DFT results

1. NaLi5P2 in P3m1, under biaxial strain of +2% in the (0001) plane, other dimensions fixed: HSE06@PBE calculated band gap 1.6 eV
2. P2Te2Se, freestanding sheet: DFT-HSE06 electron affinity 3.7 eV
3. Cr2PCl in R3m, at the lattice parameters of Mg2PCl: rev-vdW-DF2 net magnetic moment 2.0 μB/atom
4. Hf2VC3 in P2/m: DFT-PBE volume 11 Å³/atom
5. Nb4AlC3 MAX phase, shear strain of +2.4% between the [1-100] and [11-20] directions: DFT (LDA) density of states within about 0.4 eV of the Fermi level 0.291 states/eV per atom
6. HfTiN in Cmmm: DFT-PBEsol volume 14 Å³/atom
7. HfSiO4 in R-3m: DFT-PBEsol mean electron effective mass 0.84 m_e
8. InGa3N3Sb in P3m1, under biaxial strain of -1.5% in the (0001) plane: DFT (LDA) density of states within about 0.2 eV of the Fermi level 0.128 states/eV per atom
9. SrFe2HfO6 in R32: DFT-PBEsol net magnetic moment 0.6 μB/atom
10. Nb3Co2NiSi3 in P3m1: PET-OMat-S (machine-learned potential) bulk modulus 164 GPa
11. Pt4GeSi3 in Pm: MACE-MPA-0 (machine-learned potential) shear modulus (Hill average) 60.91 GPa, Young's modulus (Hill average) 164.4 GPa, Poisson's ratio (Hill average) 0.350, longitudinal speed of sound in a polycrystal 4.594 km/s, transverse speed of sound in a polycrystal 2.208 km/s, elastic Debye temperature 296.0 K
12. WCo2Al in Fm-3m, spins ferromagnetic: DFT-PBE volume 13 Å³/atom
13. LuTaO4 in P-4m2: GW (G0W0 from PBE) (remark: doubtful) calculated smallest direct gap 2.530 eV
14. Cs2CuAlI6 in Fm-3m: PET-MAD-S 1.6 (machine-learned potential) formation energy -1.1 eV/atom
15. γ-MgAgSb, under biaxial strain of +2.4% in the (001) plane: DFT-PBEsol calculated band gap 0.0 eV; vs measured: unstrained MgAgSb (I-4c2): band gap = 0.16 eV (estimate from experiment)
16. Cu4NBr in P-43m: DFT-PBE mean electron effective mass 0.48 m_e
17. HfZrCrN3 in P3m1: DFT-PBEsol net magnetic moment 0.0 μB/atom
18. MgCdNi4O8 in I-4m2: DFT-PBE density 5.511 g/cm³, mean distance to the nearest neighbour 1.962 Å, lattice constant a 5.858 Å, lattice constant c 8.772 Å, mean distance from the Mg site to its 4 nearest neighbours 2.028 Å
19. K4SnO4 in P-43m: DFT-PBEsol mean electron effective mass 0.45 m_e
20. GeSi3O8 in C2/m, +2% uniaxial strain along [001], other dimensions held: DFT-PBEsol calculated band gap 3.5 eV
21. Na3LiGe4 in Pnma: PET-OMat-S+D3(BJ) (machine-learned potential) formation energy -0.2 eV/atom
22. cristobalite-type BAsO4 in I-4, +3% uniaxial strain along [110]: PET-OMAD-S+D3(BJ) (machine-learned potential) volume 12 Å³/atom; vs measured: unstrained BAsO4 (I-4): volume = 11.26 Å³/atom (diffraction)
23. RuIr3O8 in R-3: SevenNet-0 (machine-learned potential) shear modulus (Hill average) 93.95 GPa, Young's modulus (Hill average) 252.6 GPa, elastic constant C11 401.7 GPa, elastic constant C12 211.4 GPa, elastic constant C13 206.5 GPa, elastic constant C33 384.6 GPa
24. cubic Mn3Ga in Fm-3m, no spin: MS2 density of states within about 0.4 eV of the Fermi level 1.296 states/eV per atom
25. HfSi2O6 in C222: DFT-PBE lattice constant a 5.211 Å, lattice constant b 9.892 Å, lattice constant c 6.016 Å, density 3.541 g/cm³, mean distance to the nearest neighbour 1.664 Å
26. half-Heusler LiMgP in F-43m, +0.5% uniaxial strain along [110]: DFT (LDA) volume 17 Å³/atom
27. fluorite-type ScH2: DFT-r2SCAN volume 9 Å³/atom; vs measured: volume = 9.12 Å³/atom (diffraction)
28. FeSbSe4 in P-6m2: DFT (LDA) net magnetic moment 0.3 μB/atom
29. TiTe2, freestanding sheet: RPBE (remark: without LO-TO splitting) highest zone-center phonon frequency 255 cm-1
30. Mo2Rh2Cu in I4mm: SevenNet-0 (machine-learned potential) lowest optical phonon at the zone centre (negative if imaginary) 67.14 cm⁻¹
31. Co4Ni3Cu in Pmmm, at p = 6 GPa: DFT (LDA) longest distance from Cu to its first shell of neighbours 2.437 Å, change in volume -2.272 %
32. Ge3Si3C in Cm, +2% uniaxial strain parallel to [001]: AM05 density of states within about 0.4 eV of the Fermi level 0.082 states/eV per atom